| formula | symmetry | case | method | V/N [A^3/atom] | experiment |
|---|---|---|---|---|---|
| C30H12O4 | P-1 | at 8 GPa | r2SCAN+rVV10 | 7.5 | C30H12O4 (P-1) at ambient pressure: volume 9.64 Å³/atom (100 K, diffraction) |
| Y5CN4 | I4/m | - | PBEsol | 14.6 | - |
| brannerite-type zinc metavanadate | - | biaxial ε∥ = +1.5%, (010) plane | PET-MAD-S 1.6 (machine-learned potential) | 11.2 | unstrained ZnV2O6 (C2): volume 11.07 Å³/atom (diffraction) |
| ordered BaAg2In1.5Ga0.5 | #115 | - | MACE-MPA-0 (machine-learned potential) | 27.2 | - |